Calculated properties

When monoclinic Pb₄H₈N₂S₂ (#15) (on the lattice of Sn4H8N2S2) is calculated with HSE06 hybrid DFT, the calculated minimum direct band gap is 2.417 eV. When wurtzite ZnO (P63mc) (+2.25% shear strain between [11-20] and [1-100]) is calculated with TASK, the calculated minimum direct band gap is 2.011 eV. In experiments on unstrained ZnO (wurtzite, P63mc), the band gap is 3.2 eV. When orthorhombic Ca₂GeP₂ (#36) is calculated with AK13, the calculated minimum direct band gap is 1.246 eV. When rhombohedral CS₁₄ (#166) (at 2 GPa) is calculated with r²SCANh, the calculated minimum direct band gap is 3.358 eV. When rhombohedral Ti₂Zr₂HfO₁₀ (#160) (at 15 GPa) is calculated with vdW-DF-C09, the calculated minimum direct band gap is 1.939 eV. We ran r²SCAN+SOC on InB2N3 (P63/m) and found that its calculated minimum direct band gap is 2.495 eV. When cubic BiRbCs₂F₆ (#225) is calculated with mBJ, the calculated minimum direct band gap is 6.489 eV. When Ba2LaTaO6 (C2/m) (+0.5% uniaxial strain along [100]) is calculated with DFT (PBEsol), the calculated minimum direct band gap is 3.712 eV. We ran mBJ on AlSiTaO6 (P42nm) and found that its calculated minimum direct band gap is 3.996 eV. When orthorhombic YCa₃NP₂ (#71) is calculated with HSEsol, the calculated minimum direct band gap is 1.618 eV. When tetragonal In₅P₂As₃ (#119) is calculated with B3PW91, the calculated minimum direct band gap is 0.807 eV. As measured, In5P2As3 (alloy, F-43m) has a band gap of 0.79 eV (film, 77 K, photoluminescence). When trigonal zirconium(IV) molybdate (ZrMo₂O₈) (#164) (+2% uniaxial strain along [11-20], other dimensions held) is calculated with HSE06 hybrid DFT, the calculated minimum direct band gap is 4.586 eV.